DFT results

Compound; Space group; Case; experiment; Functional; Result
SnAl2HfO6; P4/mmm; at 6 GPa; -; DFT (PBE); "lattice constant a 3.675 Å; lattice constant c 7.434 Å; density 7.396 g/cm³; mean distance to the nearest neighbour 1.981 Å; shortest distance from Al to its first shell of neighbours 1.826 Å; longest distance from Al to its first shell of neighbours 1.891 Å"
InSbSe3; R3m; -; InSbSe3 (α, orthorhombic): density 6.16 g/cm³; DFT (PBEsol); "lattice constant a 4.035 Å; lattice constant c 25.81 Å; density 6.482 g/cm³; mean distance to the nearest neighbour 2.772 Å; shortest distance from Se to its first shell of neighbours 2.727 Å; longest distance from Se to its first shell of neighbours 3.044 Å"
ordered Cs0.5Rb0.5SnCl3; P4/mmm; -; -; DFT (PBEsol); "lattice constant a 5.495 Å; lattice constant c 11.00 Å; density 3.342 g/cm³; mean distance to the nearest neighbour 2.970 Å"
MnFePt2; Pmmm; -1.6% uniaxial strain along [010]; -; DFT (PBE); "lattice constant a 2.796 Å; lattice constant b 3.636 Å; lattice constant c 5.582 Å; density 14.66 g/cm³; mean distance to the nearest neighbour 2.680 Å; shortest distance from Fe to its first shell of neighbours 2.676 Å"
AlBAs2; P-4m2; -; -; DFT (PBE); "lattice constant a 3.684 Å; lattice constant c 5.463 Å; density 4.202 g/cm³; mean distance to the nearest neighbour 2.237 Å"
ordered W0.5Mo0.5S1.75Se0.25; P3m1; +1% biaxial strain in the (0001) plane; -; PBE+D3(BJ); "lattice constant a 3.198 Å; lattice constant c 24.27 Å; density 6.665 g/cm³; mean distance to the nearest neighbour 2.421 Å; shortest distance from Se to its first shell of neighbours 2.529 Å; longest distance from Se to its first shell of neighbours 2.529 Å"
paraelectric lithium niobate; -; -; "a = 5.138, c = 13.499 Å (diffraction); LiNbO3 (trigonal 3m, R3c): density 4.64 g/cm³ (single crystal)"; r2SCAN meta-GGA; "lattice constant a 5.185 Å; lattice constant c 13.68 Å; density 4.624 g/cm³; mean distance to the nearest neighbour 1.967 Å"
ordered LiTa0.5Nb0.5O3; R-3; -3% uniaxial strain along [11-20]; -; DFT (PBEsol); "lattice constant a 5.143 Å; lattice constant c 13.86 Å; density 6.128 g/cm³; mean distance to the nearest neighbour 1.955 Å; shortest distance from Nb to its first shell of neighbours 1.964 Å; longest distance from Nb to its first shell of neighbours 1.984 Å"
ordered NiZnSb0.5As0.5; P4mm; -0.5% uniaxial strain along [001]; -; DFT (PBEsol); "lattice constant a 3.576 Å; lattice constant c 6.835 Å; density 8.454 g/cm³; mean distance to the nearest neighbour 2.530 Å; shortest distance from As to its first shell of neighbours 2.549 Å; longest distance from As to its first shell of neighbours 2.604 Å"
SnSi2Ge3; P3m1; -; -; DFT (PBEsol); "lattice constant a 4.055 Å; lattice constant c 9.969 Å; density 4.595 g/cm³; mean distance to the nearest neighbour 2.437 Å; shortest distance from Sn to its first shell of neighbours 2.555 Å; longest distance from Sn to its first shell of neighbours 2.638 Å"
H-phase Ti2CS; -; -; a = 3.216, c = 11.22 Å (211 MAX phase), density 4.62 g/cm³ (211 MAX phase); DFT (PBEsol); "lattice constant a 3.164 Å; lattice constant c 11.14 Å; density 4.804 g/cm³; mean distance to the nearest neighbour 2.224 Å"
GaCN2; P6_3/mmc; -; -; DFT (PBEsol); "lattice constant a 3.220 Å; lattice constant c 9.591 Å; density 4.233 g/cm³; mean distance to the nearest neighbour 1.484 Å"
ordered ZnGeAs0.5P1.5; C2; at 6 GPa; -; r2SCAN meta-GGA; "lattice constant a 11.89 Å; lattice constant b 5.373 Å; lattice constant c 5.394 Å; density 4.791 g/cm³; mean distance to the nearest neighbour 2.305 Å; shortest distance from As to its first shell of neighbours 2.375 Å"
Zn2Au; I4/mmm; +1.5% uniaxial strain along [110]; -; DFT (PBEsol); "lattice constant a 3.319 Å; lattice constant c 8.206 Å; density 12.04 g/cm³; mean distance to the nearest neighbour 2.689 Å; shortest distance from Au to its first shell of neighbours 2.705 Å; longest distance from Au to its first shell of neighbours 2.744 Å"
Al3AsSb2; P-4m2; +1.5% uniaxial strain along [001]; -; DFT (PBE); "lattice constant a 4.273 Å; lattice constant c 18.44 Å; density 3.939 g/cm³; mean distance to the nearest neighbour 2.611 Å; shortest distance from As to its first shell of neighbours 2.546 Å; longest distance from As to its first shell of neighbours 2.547 Å"
Ni2PdIrSi4; Pm; +2% biaxial strain in the (010) plane; -; DFT (PBEsol); "lattice constant a 5.363 Å; lattice constant b 3.297 Å; lattice constant c 6.015 Å; density 8.251 g/cm³; mean distance to the nearest neighbour 2.339 Å; shortest distance from Ni to its first shell of neighbours 2.277 Å"